At the rev-vdW-DF2 level, In3PAs2 (space group Pmm2) (+2% biaxial strain in the (001) plane) shows a theoretical E_gap of 0.00 eV. As measured, unstrained In3PAs2 (alloy, F-43m) has a band gap of 0.7 eV (0 K, transmission edge and photoluminescence). According to GGA-PBEsol, Li2W3O9 (space group P-3m1) has an electronic DOS in a window of about ±0.4 eV centered on the Fermi energy of 0.162 states/eV per atom. At the GGA-PBEsol level, Sc5GaN6 (space group C2/m) shows an average distance from the Ga site to its 6 nearest neighbors of 2.199 angstrom. According to GGA-PBE, Pb2BiTaO6 (space group P4/mmm) has a cell parameter a of 4.270 angstrom, a c lattice constant of 8.590 angstrom, a mass density of 9.545 g/cm3, an average nearest-neighbor distance ⟨dNN⟩ of 2.243 angstrom, a shortest O–neighbor distance in the first coordination shell of 1.940 angstrom and a longest center-to-vertex distance in the O coordination polyhedron of 2.135 angstrom. According to GGA-PBE, Mn3Co20C6 (space group Fm-3m) has a highest spin magnetic moment among all atomic sites of 3.210 Bohr magnetons. According to optB86b-vdW, TaN (space group P63/mmc) has an electronic DOS in a window of about ±0.2 eV centered on the Fermi energy of 0.165 states/eV per atom and a mean carrier speed at the Fermi energy of 4.090 10⁵ m/s. According to r2SCAN meta-GGA, Lu4PdGe8 (space group Pmm2) (at 5 GPa) has a theoretical E_gap of 0.00 eV. At the PET-OMat-S (machine-learned potential) level, Ti3V3C2N4 (space group C2/m) (remark: without LO-TO splitting) shows a highest optical phonon frequency at Γ of 681 cm^-1. According to r2SCAN+SOC, HfTi5N6 (space group P-31m) (on the lattice of HfMo5N6) has an electronic DOS in a window of about ±0.4 eV centered on the Fermi energy of 0.574 states/eV per atom. At the GGA-PBE level, LiRh (space group P-6m2) shows a mass density of 6.812 g/cm3, an average nearest-neighbor distance ⟨dNN⟩ of 2.665 angstrom, a cell parameter a of 2.665 angstrom, a c lattice constant of 4.354 angstrom and an average distance from the Rh site to its 12 nearest neighbors of 2.665 angstrom. Measurements on LiRh (P-6m2) find a = 2.649, c = 4.359 Å (LiRh type). According to LAK, HfTiIr2Si4 (space group Pm) (at 6 GPa) has an electronic DOS in a window of about ±0.2 eV centered on the Fermi energy of 0.473 states/eV per atom. At the GGA-PBEsol level, ZnTe (zinc telluride) (space group F-43m) (+2.25% biaxial strain in the (001) plane) shows an atomic volume of 28.5 A^3/atom. In the lab, unstrained ZnTe (F-43m) shows a volume of 28.22 Å³/atom (diffraction). According to PET-OMAD-S (machine-learned potential), SiSn (space group Cm) (-0.75% biaxial strain in the (001) plane) has a strain energy of 0.874 meV atom⁻¹ and a mean in-plane stress (negative in compression) of -0.697 GPa. At the GGA-PBEsol level, ScNi6C2Te2 (space group Pm) (+2.4% biaxial strain in the (100) plane, other dimensions held) shows an electronic DOS in a window of about ±0.4 eV centered on the Fermi energy of 0.572 states/eV per atom, a strain energy of 8.401 meV atom⁻¹ and a mean in-plane stress (negative in compression) of 3.670 GPa. At the r2SCAN meta-GGA level, TaVP2 (space group C2) (+1% biaxial strain in the (001) plane) shows a theoretical E_gap of 0.00 eV. According to MS2, CrHfN2 (space group P4/mmm) (remark: doubtful: it includes the strain energy of another functional's geometry) has an E_form of -1.22 eV per atom. At the WC level, Cu2NiSn (space group Amm2) (+1% biaxial strain in the (001) plane) shows a theoretical E_gap of 0.00 eV. At the GGA-PBE level, B2NP (space group R3m) (remark: without LO-TO splitting) shows a highest optical phonon frequency at Γ of 971 cm^-1. At the GGA-PBE level, a sheet of NbReS4 (+4.8% biaxial strain in its plane) shows a lowest optical phonon frequency at Γ (imaginary shown as negative) of 133.1 cm^-1. According to LDA+U, CaMnO3 (space group Pm-3m) (at 7.5 GPa) has a net spin moment of 0.00 μB per atom. According to WC, a sheet of LuNbS6 has an E_vac − EF of 5.88 eV. At the PBE+D3(BJ) level, Al4Se3Te3 (space group P2/m) (-1% biaxial strain in the (001) plane) shows a theoretical E_gap of 0.00 eV. At the MACE-MPA-0 (machine-learned potential) level, CoGeTe2 (space group C2/m) shows an atomic volume of 21.9 A^3/atom. At the GGA-PBEsol level, TaNbMoP3 (space group P3m1) (+2% biaxial strain in the (0001) plane) shows a cell parameter a of 3.326 angstrom, a c lattice constant of 9.653 angstrom, a mass density of 8.307 g/cm3, an average nearest-neighbor distance ⟨dNN⟩ of 2.496 angstrom, a shortest Ta–neighbor distance in the first coordination shell of 2.522 angstrom and a longest center-to-vertex distance in the Ta coordination polyhedron of 2.527 angstrom.